With r2SCAN, we obtain for Ca3Cu4Cd4 (I-43m) an atomic volume of 22.0 Å³ per atom.
Calculations on RbLiSn2O3 (R-3c) with r2SCAN+rVV10 yield an atomic volume of 19.3 Å³ per atom.
With r2SCAN, we obtain for Lu3Y2Ge3 (Amm2) an atomic volume of 23.7 Å³ per atom.
Calculations on Cs2NiP2 (Cmcm) with r2SCAN yield an atomic volume of 30.1 Å³ per atom.
With HSE06, we obtain for Pb3GeS4 (R3m) an atomic volume of 26.1 Å³ per atom.
Calculations on BaSc2Si3O10 (P2_1/m) with r2SCAN yield an atomic volume of 12.4 Å³ per atom. Experiment gives BaSc2Si3O10 (P21/m) a volume of 12.37 Å³/atom (diffraction).
With r2SCAN, we obtain for KTaMoO6 (Cmm2) an atomic volume of 13.4 Å³ per atom.
With r2SCAN+rVV10, we obtain for magnesium chlorite (Mg(ClO2)2) (Ccce) an atomic volume of 12.8 Å³ per atom.